First-principles data

## CsV₂Cl₆ [C2/m]
DFT-HSE06 results
calculated Eg: 1.0 eV

## La₄CoSi [P-1]
DFT-r2SCAN results
C44: 19.0 GPa
C55: 19.6 GPa
C66: 14.6 GPa
C14: -1.1 GPa
C15: -2.2 GPa
C16: -8.0 GPa

## ScHfCoNi [F-43m]
DFT-r2SCAN results
formation energy per atom: -0.4 eV atom⁻¹

## Ba2(HF)3(AsF6)(BF4)2F [P63/mmc]
r2SCAN shifted to the HSE06 gap results
refractive index for 589 nm light polarised normal to the c axis: 1.38
refractive index nc at 589 nm: 1.37

## Ba₂MnPuS₅ [Cmc2₁]
DFT-HSE06 results
calculated Eg^dir: 1.31 eV

## CaAgO₂ [Cmme]
DFT-r2SCAN results
Ag 4d projected DOS at the Fermi level (states/eV per Ag atom): 0.27
Ca 3d projected DOS at the Fermi level (states/eV per Ca atom): 0.008
O 2p projected DOS at the Fermi level (states/eV per O atom): 0.20

## Ta₂Rh₃Pt₃ [Pmmm]
DFT-r2SCAN results
shortest Ta–Rh distance: 2.72 Å
shortest Rh–Pt distance: 2.74 Å
minimum Pt–Pt interatomic distance: 2.76 Å

## Mg₆GaBi [Amm2]
DFT-r2SCAN results
C44: 15.8 GPa
C55: 8.5 GPa
C66: 11.4 GPa

## C16H6S6 [C2/c]
DFT-HSE06 results
calculated Eg^dir: 2.31 eV
calculated SOC-corrected band gap: 2.06 eV

## Cs₂ReCl₅F [I4mm]
r2SCAN+rVV10 results
absolute local spin moment on Re including SOC: 1.31 μ_B

## YNi₂Sb [P6₃/mmc]
DFT-r2SCAN results
unscreened intraband plasma energy: 4.08 eV
lowest of the three principal unscreened plasma energies: 3.12 eV
lowest volume plasmon energy Ep: 14.51 eV
solar absorptance at zero transmittance: 49 %
visible light transmittance of a 10 nm film: 39 %
hyperbolic window width: 0.00 eV

## Sc2RhIn8 [P4/mmm]
DFT-r2SCAN results
hyperbolic window width: 0.00 eV
mean imaginary part of the interband dielectric function from 800 to 2500 nm: 40

## Hg₂GeO₄ [Fddd]
DFT-HSE06 results
calculated Eg^dir: 2.55 eV
calculated SOC-corrected band gap: 2.47 eV
calculated direct band gap with SOC: 2.56 eV

## SrGa₃Al₉O₁₉ [P6₃/mmc]
DFT-r2SCAN results
shortest Ga–O distance: 1.81 Å
shortest Al–O distance: 1.82 Å
shortest Sr–O distance: 2.76 Å

## Na3P4 [R-3c]
DFT-r2SCAN results
electron density-of-states effective mass: 2.1 m_0
electron effective density of states (Nc) at 300 K: 7.7e+19 cm⁻³
energy separation to the next conduction band: 0.04 eV
effective mass (holes): 2.0 m_0
m*_DOS,h: 5.1 m_0
valence band effective density of states Nv at 300 K: 2.9e+20 cm⁻³

## Bi₃TaO₇ [C222₁]
r2SCAN shifted to the HSE06 gap + spin-orbit coupling results
n(0): 2.46
high-frequency dielectric constant: 6.05
refractive index n (λ = 589 nm): 2.60
long-wavelength birefringence: 0.045
birefringence (λ = 589 nm): 0.051
constringence: 13

## BaPa₂F₁₁ [Ibam]
DFT-r2SCAN results
total magnetic moment per atom: 0.1 μB/atom

## PbCu₂TeO₆ [P1]
DFT-r2SCAN results
cell volume per atom: 13 Å3/atom

## RbCr(SeO4)2 [P-3]
DFT-r2SCAN results
calculated Eg: 2.9 eV

## FrCuSb₂S₄ [C2/c]
r2SCAN+rVV10 results
calculated Eg^dir: 1.40 eV
calculated SOC-corrected band gap: 1.28 eV
calculated direct band gap with SOC: 1.38 eV

## Hf₂NbBi [P4/mmm]
DFT-r2SCAN results
DOS at the Fermi level (SOC included): 0.60 per eV per atom

## Ca₅Al₂Sb₆ [Pbam]
r2SCAN+rVV10 results
Pugh's ratio B/G: 1.61
longitudinal elastic wave velocity (vl): 4.33 km s⁻¹
shear sound velocity: 2.52 km s⁻¹
vm: 2.80 km s⁻¹
θ_Debye: 272 K
minimum lattice contribution to the thermal conductivity: 0.55 W/m-K
measured: longitudinal speed of sound = 4.1 km/s (polycrystal, 300 K, ultrasonic), transverse speed of sound = 2.4 km/s (polycrystal, 300 K, ultrasonic)

## Zr4NiN2 [Cmcm]
DFT-r2SCAN results
shortest Zr–N distance: 2.27 Å
shortest Zr–Ni distance: 2.57 Å

## La₃PtBi [Cmcm]
r2SCAN+rVV10 results
mean Bader charge on lanthanum atoms: 1.23 e
mean Bader charge on platinum atoms: -2.06 e
mean Bader charge on bismuth atoms: -1.64 e